Calculations on Dy-211 (BaDy₂CuO₅) with DFT (PBE) yield a lattice constant a of 12.233 Å, a lattice constant b of 5.696 Å and a lattice constant c of 7.236 Å. When it is measured, a = 12.248, b = 5.66, c = 7.173 Å (diffraction, on the paper's own axes). With PBE+D3, we obtain for LaPd₂As₂ (space group I4/mmm) a lattice constant a of 4.276 Å and a lattice constant c of 10.436 Å. With PBE+U, we obtain for sodium ditungstate (space group Cmce) a lattice constant a of 7.298 Å, a lattice constant b of 12.124 Å and a lattice constant c of 15.084 Å. When it is measured, a = 7.216, b = 11.899, c = 14.716 Å (diffraction, on the paper's own axes). Calculations on tetragonal magnesium hydride with r²SCAN+D3 yield a lattice constant a of 4.449 Å and a lattice constant c of 2.983 Å. As measured, it has a = 4.501, c = 3.01 Å (α, rutile). Calculations on BN (space group F-43m) with vdW-DF3-opt2 yield a lattice constant a of 3.616 Å. In the lab, it shows a = 3.615 Å (zincblende, 298 K). Calculations on pyrite-type platinum diantimonide with rev-vdW-DF2 yield a lattice constant a of 6.527 Å. When it is measured, a = 6.43 Å (cubic). With PBE+D3, we obtain for cubic barium fluoride (space group Fm3̄m) a lattice constant a of 6.207 Å. Experiment gives BaF2 (Fm-3m) a = 6.196 Å (fluorite, 298 K). Calculations on D022 niobium trialuminide with DFT (r2SCAN) yield a lattice constant a of 3.832 Å and a lattice constant c of 8.572 Å. Experiment gives it a = 3.845, c = 8.601 Å (D0_22). With optB88-vdW, we obtain for FeSO4 (space group Pnma) a lattice constant a of 8.765 Å, a lattice constant b of 6.771 Å and a lattice constant c of 4.813 Å. Experiment gives it a = 8.704, b = 6.801, c = 4.787 Å (293 K, diffraction, on the paper's own axes). Calculations on thallous oxide (space group R3̄m) with optB88-vdW yield a lattice constant a of 3.589 Å and a lattice constant c of 38.545 Å. Experimentally, it has a = 3.516, c = 37.84 Å (diffraction). With DFT (PBEsol), we obtain for LiBaF3 (space group Pm-3m) a lattice constant a of 3.959 Å. In experiments on it, a = 3.995 Å. Calculations on ruthenium oxide (space group Pa3̄) with r²SCAN+rVV10 yield a lattice constant a of 4.834 Å. When RuO2 (Pa-3) is measured, a = 4.859 Å (time-of-flight neutron powder diffraction). With hybrid DFT (HSE06), we obtain for spinel cadmium chromium selenide (space group Fd3̄m) a lattice constant a of 10.810 Å. Measurements on it find a = 10.733 Å (single crystal, single-crystal X-ray diffraction). Calculations on ferroelectric sodium nitrite with AM05 yield a lattice constant a of 3.668 Å, a lattice constant b of 5.459 Å and a lattice constant c of 5.601 Å. Experimentally, it has a = 3.502, b = 5.379, c = 5.521 Å (30 K, diffraction, on the paper's own axes). Calculations on HoAu2 (space group I4/mmm) with DFT (r2SCAN) yield a lattice constant a of 3.703 Å and a lattice constant c of 8.958 Å. Experimentally, it has a = 3.676, c = 8.934 Å (CaC2 type). Calculations on lanthanum copper oxyselenide (space group P4/nmm) with vdW-DF2 yield a lattice constant a of 4.181 Å and a lattice constant c of 9.218 Å. As measured, it has a = 4.067, c = 8.801 Å. Calculations on Cs2W3O9(TeO3) (space group P63) with r²SCAN+rVV10 yield a lattice constant a of 7.319 Å and a lattice constant c of 12.295 Å. In experiments on Cs2W3O9(TeO3) (P63), a = 7.328, c = 12.408 Å (296 K, diffraction). With PBE+D3, we obtain for FeTe₂O₅Br (space group P2₁/c) (remark: D3 may have made this false) a lattice constant a of 13.351 Å, a lattice constant b of 6.635 Å, a lattice constant c of 14.362 Å and a cell angle β of 107.94 degrees. Calculations on Pb₃Bi(PO₄)₃ (space group Cc) with hybrid DFT (HSE06) yield a lattice constant a of 10.500 Å, a lattice constant b of 14.819 Å, a lattice constant c of 9.076 Å and a cell angle β of 125.27 degrees. With OFR2, we obtain for TmAu₂ (space group I4/mmm) a lattice constant a of 3.644 Å and a lattice constant c of 8.851 Å. Measurements on it find a = 3.648, c = 8.9 Å (MoSi2 type). With B3LYP, we obtain for spinel tricobalt tetraoxide a lattice constant a of 8.135 Å. In experiments on Co3O4 (Fd-3m), a = 8.084 Å (cubic). Calculations on RhGa₃ (space group P4₂/mnm) with hybrid DFT (HSE06) yield a lattice constant a of 6.486 Å and a lattice constant c of 6.594 Å. Experiment gives RhGa3 (P42/mnm) a = 6.481, c = 6.527 Å (powder XRD). Calculations on Heusler alloy Ru₂TiGe with r²SCAN0 yield a lattice constant a of 5.992 Å. When it is measured, a = 6.034 Å (polycrystal, 300 K, powder X-ray diffraction). Calculations on Y3Sc2Al3O12 (space group Ia-3d) with MS2 yield a lattice constant a of 12.323 Å. In the lab, it shows a = 12.271 Å (diffraction).